Simulation summary

| Formula | Space group | System | measured | Functional | Remark | Result |
|---|---|---|---|---|---|---|
| Y3ZnHgIn | I4/mmm | - | - | LDA (VWN) | doubtful: it includes the strain energy of another functional's geometry | energy of mixing from Y3Zn2In and Y3Hg2In in the P4/mmm structure 11.45 meV/atom |
| Zr2C | P-3m1 | on the lattice of Ta2C | - | LDA | - | density of states within about 0.2 eV of the Fermi level 0.731 states/eV per atom; mean Fermi velocity 3.462 10⁵ m/s |
| CdGeAs2 | P-4m2 | - | - | PBEsol | - | volume 25 Å³ per atom |
| ZrV5Ga2N2 | Amm2 | - | - | PBEsol | - | formation energy -0.8 eV per atom |
| Ga3AlP2Sb2 | R3m | - | - | PBEsol | - | shear modulus (Hill average) 34.59 GPa; Young's modulus (Hill average) 87.72 GPa; elastic constant C11 110.7 GPa; elastic constant C12 41.73 GPa; elastic constant C13 32.69 GPa; elastic constant C33 131.8 GPa |
| BaSrCdF<sub>6</sub> | Imm2 | - | - | r2SCAN | - | density 5.141 g/cm³; mean distance to the nearest neighbour 2.417 Å; lattice constant a 4.114 Å; lattice constant b 5.838 Å; lattice constant c 12.14 Å; mean distance from the Cd site to its 8 nearest neighbours 2.399 Å |
| Hg<sub>3</sub>Zn<sub>3</sub>Se<sub>4</sub>Te<sub>2</sub> | Cm | at 1.5 GPa | - | HSE06 | - | calculated smallest direct gap 0.844 eV |
| Al<sub>5</sub>P<sub>2</sub>As<sub>2</sub>Sb | R3m | - | - | PBE0 | - | calculated smallest direct gap 2.161 eV |
| ZrPd2In | Fm-3m | - | - | HSE06 | - | density of states within about 0.2 eV of the Fermi level 0.534 states/eV per atom; mean Fermi velocity 5.047 10⁵ m/s |
| Ti<sub>3</sub>S<sub>4</sub>Se<sub>2</sub> | P3m1 | - | - | r2SCAN+rVV10 | - | density of states within about 0.2 eV of the Fermi level 0.175 states/eV per atom |
| BaZnNiGa | R3m | - | - | LDA | - | formation energy -0.3 eV per atom |
| Ta4Zr2C3 | P3m1 | - | - | r2SCAN+SOC | - | volume 15 Å³ per atom |
| HgCd<sub>2</sub>S<sub>2</sub>Se | R3m | - | - | r2SCAN | without LO-TO splitting | highest zone-center phonon 281 cm⁻¹ |
| SiC<sub>3</sub>N<sub>4</sub> | Pm | - | - | HISS | - | calculated band gap 3.3 eV |
| ordered MoS<sub>1.25</sub>Se<sub>0.75</sub> | Pm | - | - | rVV10 | without LO-TO splitting | highest zone-center phonon 432 cm⁻¹ |
| CaIn2PbCl6 | R3 | - | - | r2SCAN | - | lowest optical phonon at the zone centre (negative if imaginary) 30.54 cm⁻¹; mean electronic relative permittivity 3.555; long-wavelength refractive index (mean over directions) 1.885 |
| stannite-type copper cadmium tin selenide | - | -3.6% biaxial strain in the (100) plane | unstrained Cu2CdSnSe4 (I-42m): band gap = 0.96 eV | PBEsol | - | calculated band gap 0.0 eV |
| MgGaTlSe<sub>2</sub>Te<sub>2</sub> | C2 | +1.5% shear strain between [001] and [010] | - | HSE06 | - | lowest optical phonon at the zone centre (negative if imaginary) 52.58 cm⁻¹ |
| MoVW<sub>2</sub> | F-43m | - | - | r2SCAN | - | formation energy -0.1 eV per atom |
| Hf<sub>4</sub>NbMoC<sub>6</sub> | C2/m | - | - | LDA | - | density of states within about 0.4 eV of the Fermi level 0.273 states/eV per atom |
| AgGa<sub>3</sub>As<sub>2</sub>S<sub>2</sub> | P-4m2 | - | - | r2SCAN | - | volume 22 Å³ per atom |
| Ga<sub>2</sub>BSb<sub>3</sub> | Imm2 | - | - | r2SCAN | - | volume 25 Å³ per atom |
| BaSr<sub>2</sub>Al<sub>4</sub>O<sub>9</sub> | R-3m | - | - | PBEsol | - | density 5.232 g/cm³; mean distance to the nearest neighbour 2.025 Å; lattice constant a 5.346 Å; lattice constant c 21.71 Å; mean distance from the Al site to its 6 nearest neighbours 1.953 Å |
| CsK<sub>2</sub>I<sub>3</sub> | P-3m1 | - | - | PET-MAD-S 1.6+D3(BJ) (machine-learned potential) | - | volume 47 Å³ per atom |